Within DFT (PBEsol), orthorhombic AlGaPAs in Pmc2_1 (remark: doubtful) is found to have a static dielectric constant of 12.3. orthorhombic ordered In0.75Al0.25P in Amm2 was studied in DFT (PBEsol) (remark: doubtful), where its static dielectric constant equals 13.1. Within PBEsol+U, Sr2ZnTeO6 in Fm-3m is found to have a static dielectric constant of 22.2. Measurements on Sr2ZnTeO6 (C2/m) find a static permittivity of 14.1 (powder). Within DFT (PBEsol), cubic ordered Cs0.75Rb0.25F in Pm-3m is found to have a static dielectric constant of 11.2. Within PBE+D3(BJ), tetragonal ordered AuBr0.5Cl0.5 in I-4m2 is found to have a static dielectric constant of 6.0. cubic TiSiO4 (titanium orthosilicate) in F-43m was studied in DFT (PBEsol), where its static dielectric constant equals 4.8. In the lab, Ti0.5Si0.5O2 (alloy) shows a static permittivity of 23 (sol-gel film calcined at 600 C, 0.5 kHz to 13 MHz, approximate). monoclinic YGaAlN3 in Cc was studied in DFT (PBE), where its static dielectric constant equals 13.5. InAlO3 in R3c was studied in DFT (PBEsol), where its static dielectric constant equals 13.2.